Calculated properties

Within rSCAN, cotunnite (PbCl2) (Pnma) (+3.6% biaxial strain in the (010) plane) (remark: doubtful: the k-points may have missed a band edge, or a crossing of bands) is found to have a me* of 0.90 m₀.

Within DFT-PBE, Y2Pt2PSb (R3m) is found to have a mean atomic volume of 23 Å^3/atom.

Within PET-OMat-S (machine-learned potential), Fe3Co2Mn (P4/mmm) is found to have a minimum optical phonon frequency ω_min at the Γ point (imaginary modes negative) of 141.6 cm^-1.

A free-standing 2D crystal of ZrNBr (+1% biaxial strain in its plane) was studied in DFT (LDA), where its IP equals 6.7 eV.

Within DFT-PBEsol, hcp Co (P63/mmc) is found to have a density of 9.467 g/cm^3, a mean NN distance of 2.435 Å, a lattice constant a of 2.455 Å, a cell length c of 3.961 Å and a Co-site bond length averaged over the 12 nearest neighbours of 2.445 Å. In the lab, it shows a density of 8.85 g/cm³ (α, hexagonal, 293 K) and a = 2.506, c = 4.069 Å (hcp).

Within PBE+D3, Sb2S3 (C2/m) is found to have a theoretical VBM–CBM gap of 0.7 eV. In experiments on Sb2S3 (orthorhombic), the band gap is 1.7 eV (0 K, approximate).

Within PET-OMat-S (machine-learned potential), Zn2GeSiN4 (Pc) is found to have a mean atomic volume of 11 Å^3/atom.

Within DFT-r2SCAN, Au2Pb (Fd-3m) (+2.4% biaxial strain in the (110) plane) is found to have an average in-plane stress (tensile positive) of 2.250 GPa.

PrNi2Si2 (I4/mmm) was studied in PET-OMat-S (machine-learned potential), where its mean atomic volume equals 16 Å^3/atom. Experiment gives it a volume of 15.72 Å³/atom (diffraction).

Within PET-OMat-S (machine-learned potential), BiRuFe2O6 (R3) (remark: not the ground state) is found to have an incompressibility of 143 GPa.

CaCoV3O10 (P-1) was studied in DFT-r2SCAN, where its max. atomic spin moment ms equals 2.900 μB.

Within LAK, Ca6PAs3 (R-3m) is found to have a hole effective mass mh* harmonically averaged over directions of 0.818 m₀.

Within MACE-MPA-0 (machine-learned potential), Zr4C3N (Pm-3m) is found to have a modulus of rigidity (Hill average) of 189.8 GPa, a Hill-averaged Young's modulus of 461.0 GPa, an elastic stiffness constant C11 of 536.5 GPa, an elastic stiffness constant C12 of 135.6 GPa, an elastic stiffness constant C44 of 183.0 GPa and a Poisson's ratio (Voigt–Reuss–Hill average) of 0.215.

HfCoNiSi2 (P42/mmc) was studied in DFT-PBEsol, where its heat of formation equals -0.8 eV atom⁻¹.

Within HSE06@PBE, NaLiNb2O6 (R3) is found to have a theoretical Eg (direct) of 5.159 eV.

HgSiO3 (C2/m) was studied in MACE-MPA-0+D3(BJ) (machine-learned potential), where its mean atomic volume equals 13 Å^3/atom.